formula; symmetry; system; experimental value; theory; result
AlTm; Pbcm, No. 57; -; -; r2SCAN; energy of formation -0.48 eV/atom
Fe2LiF6; P4_2/mnm, No. 136; -; -; r2SCAN+U; "electrons per atom (filled shells, Fe 3d) 5.8; band centre from the valence band top (filled shells, Fe 3d) -5.87 eV; electrons per atom (filled shells, F 2p) 5.7; band centre from the valence band top (filled shells, F 2p) -5.27 eV"
CoFe3Y2; R-3m, No. 166; -; -; r2SCAN; "field gradient Vzz (Y) -1.30 ×10²¹ V/m²; field gradient's asymmetry (Y) 0.00; field gradient Vzz (Fe) -5.17 ×10²¹ V/m²; field gradient's asymmetry (Fe) 0.30; field gradient Vzz (Co) -3.44 ×10²¹ V/m²; field gradient's asymmetry (Co) 0.00"
Sn2LaSb2; Cmcm, No. 63; -; -; r2SCAN+rVV10; energy of formation -0.54 eV/atom
Ca2Au9Ga3; C222; -; -; r2SCAN; "unscreened plasma energy of free electrons 4.10 eV; least unscreened plasma energy over polarisations 4.03 eV; plasmonic quality −ε1/ε2 at 633 nm 0.93; sunlight absorbed by an opaque piece 28 %; daylight through a 10 nm film 28 %; width of hyperbolic range 0.00 eV"
Zn3CuY; Cmcm, No. 63; -; -; r2SCAN; volume 17.2 Å³/atom
Sc5SbS4; Immm; 121Sb Mössbauer spectrum; -; r2SCAN; "isomer shift against InSb (Sb) 1.48 mm/s; quadrupole coupling (Sb) 3.15 mm/s; field gradient Vzz (Sb) -7.19 ×10²¹ V/m²; field gradient's asymmetry (Sb) 0.45"
Pb3Se2S; Immm, No. 71; -; -; r2SCAN+rVV10; band centre from the valence band top (filled shells, S 3p) -2.71 eV
kolbeckite (ScPO4·2H2O); -; -; volume 10.27 Å³/atom (293 K, diffraction); r2SCAN; volume 10.4 Å³/atom
Li3Ba2HgSb4; P-4m2; -; -; r2SCAN+rVV10; "mean Bader basin volume (Li) 3.8 Å³; mean Bader basin volume (Ba) 28.6 Å³; mean Bader basin volume (Hg) 28.9 Å³; mean Bader basin volume (Sb) 42.2 Å³"
C13H11N3OS; P-1, No. 2; -; -; r2SCAN+rVV10 shifted to the HSE06 gap; "refractive index at long wavelengths 1.82; electronic permittivity 3.32; refractive index at 589 nm 1.89; birefringence at long wavelengths 0.279; birefringence at 589 nm 0.341; Abbe number 16"
GaHf4AsN2; P-6m2, No. 187; -; -; r2SCAN; states at Fermi level with spin-orbit coupling 0.33 per eV per atom
GaNiNb; P-6m2, No. 187; -; -; r2SCAN; "electrons per atom (filled shells, Ga 4p) 2.4; band centre from the Fermi level (filled shells, Ga 4p) -3.21 eV"
Sc2SeBr2; R-3m; -; -; r2SCAN+rVV10; "daylight through a 10 nm film 63 %; width of hyperbolic range 0.92 eV; mean interband ε2 from 800 to 2500 nm 4.0"
Cs2Pu3O14Se2; P-1, No. 2; -; -; r2SCAN+U; magnetisation 0.17 T
Ga2IrRh; P4/mmm, No. 123; -; -; r2SCAN; bulk modulus 228 GPa
(NF4)(BF4); Pbcm; -; -; r2SCAN+rVV10; volume 11.6 Å³/atom
Sc7PBr12; R-3, No. 148; -; -; r2SCAN+rVV10; calculated least direct gap 0.09 eV
CaSnC2O6; R-3, No. 148; -; -; HSE06; "calculated least direct gap 4.85 eV; calculated band gap with spin-orbit coupling 4.76 eV; calculated least direct gap with spin-orbit coupling 4.80 eV"
AuLaSrGe; F-43m, No. 216; -; -; r2SCAN; "states at the Fermi level per eV per atom of its element (Sr 4d) 0.030; states at the Fermi level per eV per atom of its element (La 5d) 0.058; states at the Fermi level per eV per atom of its element (La 4f) 0.023; states at the Fermi level per eV per atom of its element (Au 5d) 0.004; states at the Fermi level per eV per atom of its element (Ge 4s) 0.010; states at the Fermi level per eV per atom of its element (Ge 4p) 0.060"
RbSrTiBr6; Cc; -; -; r2SCAN+U+rVV10; "mean Bader basin volume (Rb) 27.6 Å³; mean Bader basin volume (Sr) 21.4 Å³; mean Bader basin volume (Ti) 10.4 Å³; mean Bader basin volume (Br) 37.2 Å³"
beta-Se2Br2; -; -; -; r2SCAN+rVV10 shifted to the HSE06 gap; "refractive index at long wavelengths 2.36; electronic permittivity 5.57; refractive index at 589 nm 2.61; birefringence at long wavelengths 0.437; birefringence at 589 nm 0.611; onset of direct absorption at 1 per μm 2.79 eV"
BaCoNiGe2; I-4m2; -; -; r2SCAN; net moment 0.00 μB/atom
SnCoRh2; I4/mmm, No. 139; -; -; r2SCAN; "resistivity times mean free path along worst axis 26.4 ×10⁻¹⁶ Ω m²; spin polarisation of current 73 %"